In the lab, GeO2 (rutile, P42/mnm) shows a band gap of 4.6 eV and a band gap of 4.68 eV. In the lab, GeO2 (α) shows a density of 6.239 g/cm³. HSE06 hybrid DFT predicts that alpha-PbO2-type GeO2 (space group Pbcn) has a theoretical min. direct gap of 4.07 eV, a theoretical band gap including spin-orbit coupling of 4.07 eV, a volumetric mass density of 6.37 g/cm^3 and an energy relative to competing phases of 39 meV atom⁻¹. As measured, BN (hexagonal (h-BN), P63/mmc) has a smallest direct gap of 6.4 eV (film, 300 K, photocurrent spectroscopy). As measured, BN (phase not stated) has a density of 2.3 g/cm³ (ceramic, 298 K). HSEsol predicts that tetragonal boron nitride (space group P4$_{2}$/mcm, tetragonal) has a theoretical min. direct gap of 3.77 eV, a volumetric mass density of 1.92 g/cm^3 and an energy relative to competing phases of 910 meV atom⁻¹.